B1 In2 N4 Sc1 in P3m1 by PET-MAD-S 1.6 (machine-learned potential) => heat of formation -0.4 eV atom⁻¹
In3 Mg1 in Pm-3m, on the lattice of NaIn3 by r2SCAN+D3(BJ) => density of states within about 0.2 eV of the Fermi energy 0.359 states/eV per atom
weberite-type Y₃TaO₇ in C222₁ by GGA-PBE (remark: doubtful: it includes the strain energy of another functional's geometry) => heat of formation -3.4 eV atom⁻¹
Ga3PAsSb in P3m1 by r²SCAN => mean atomic volume 24 A^3/atom
Ge2 Ti1 V1 in Pmmm, at 6 GPa by GGA-PBEsol => maximum distance from Ge to its first-shell neighbors 2.886 Å, relative volume change -3.858 %
Pt2Al3 in P-3m1, -1.6% biaxial strain in the (0001) plane by MACE-MPA-0 (machine-learned potential) (remark: without LO-TO splitting) => top zone-centre optical mode 337 cm⁻¹
InAuP2O6 in C2 by PBE+D3(BJ) => mean atomic volume 15 A^3/atom
3C-silicon carbide in F-43m by rev-vdW-DF2 => heat of formation -0.3 eV atom⁻¹ [expt.: formation enthalpy = -65.3 kJ/mol, or -0.338 eV/atom (cubic, beta, 298.15 K)]
Pb3 S1 Se1 Te1 in Cm by GGA-PBE => hole effective mass (harmonic mean over directions) 0.246 mₑ
ordered Ga₀.₅Al₀.₅N in R3m, -1.5% uniaxial strain along [11-20] by GGA-PBEsol => lowest optical phonon frequency at Γ (imaginary shown as negative) 172.3 cm⁻¹, average high-frequency dielectric constant 5.160 [expt.: Ga0.5Al0.5N (alloy, P63mc): electronic permittivity = 4.4 (film, in the basal plane, infrared ellipsometry)]
O6 Pb2 Ru1 Sn1 in P4/mmm by GGA-PBE => magnetic moment 0.1 μB/atom
Al3 La2 O9 Y1 in P4/mmm, +1.5% biaxial strain in the (001) plane by LAK => electron effective mass m* 0.54 mₑ